anti-Th3P4-type La4Sb3 / PET-OMat-S (machine-learned potential) / cell volume per atom: 33 Å³ per atom; vs measured: volume = 31.89 Å³/atom (diffraction)
Mn2Fe3 in Fmmm, ε_[010] = +1.2%, uniaxial / DFT-PBEsol / unit-cell parameter a: 2.747 Å / cell length b: 3.967 Å / c: 19.79 Å / volumetric mass density: 8.543 g/cm3 / mean nearest-neighbour (NN) spacing: 2.391 Å / shortest center-to-vertex distance in the Mn coordination polyhedron: 2.359 Å
BaAu5 in P6/mmm / DFT-r2SCAN / formation enthalpy: -0.5 eV atom⁻¹
AlN in F-43m, +2.25% biaxial strain in the (111) plane, other dimensions held / DFT-PBE / energy relative to the unstrained structure: 16.20 meV/atom / average of the two in-plane principal stresses (tension taken as positive): 10.29 GPa